1. InKO2 (P63/mmc): HSE06 hybrid DFT calculated band gap 3.70 eV
2. BeSr3N2O (P4/mmm): DFT (PBEsol) average electron effective mass 0.29 m0
3. NbSc2KO6 (R3): MACE-MPA-0 (machine-learned potential) bulk modulus B 110 GPa
4. GaMnV (I4mm), uniaxial strain ε = +1.5% along [001]: r2SCAN meta-GGA V/N 12.6 Å^3/atom
5. Al2In3P4As (R3m): AM05 directionally averaged hole effective mass (harmonic mean) 0.213 m0
6. Mo3TaTi2 (P2/m): SevenNet-0 (machine-learned potential) lowest zone-centre optic mode frequency (negative when imaginary) 65.95 1/cm
7. Mg2GeO4 (Fd-3m), uniaxial strain ε = +2.4% along [001]: r²SCAN-L V/N 10.1 Å^3/atom; vs lab value: unstrained Mg2GeO4 (Fd-3m): volume = 10.01 Å³/atom (diffraction)
8. Al6NbZr (Cmmm): HISS+SOC density of states N(E) averaged over approximately E_F ± 0.2 eV 0.199 states/eV per atom
9. MgAl2HfO6 (R3): SCAN calculated band gap 5.81 eV
10. GaAl2Zr6C3 (C2/m): HSE06 hybrid DFT V/N 17.0 Å^3/atom
11. MgCu2SiS4 (Pmn21), -1.2% biaxial strain in the (010) plane: r2SCAN meta-GGA V/N 18.4 Å^3/atom; vs lab value: unstrained MgCu2SiS4 (Pmn21): volume = 18.83 Å³/atom (293 K, diffraction)
12. NbWB2 (Pmc21): r2SCAN meta-GGA density of states N(E) averaged over approximately E_F ± 0.2 eV 0.362 states/eV per atom
13. Tl2CaI4 (C2/m), external pressure of 2 GPa: DFT (PBEsol) total (electronic + ionic) dielectric constant 14.4
14. AlGa2NAs2 (I-4m2), external pressure of 2.5 GPa: r2SCAN meta-GGA cell length a 3.719 Å, unit cell dimension c 15.61 Å, D_calc 5.080 g/cc, nearest-neighbor distance averaged over all atoms 2.230 Å, shortest N–neighbor distance in the first coordination shell 2.085 Å, largest N–ligand distance in the first coordination shell 2.085 Å
15. cubic SrF2: r2SCAN meta-GGA V/N 16.2 Å^3/atom; vs lab value: volume = 16.26 Å³/atom (diffraction)
16. Cu2Hf (P6/mmm): HISS (remark: without LO-TO splitting) ω_max(Γ) 230 1/cm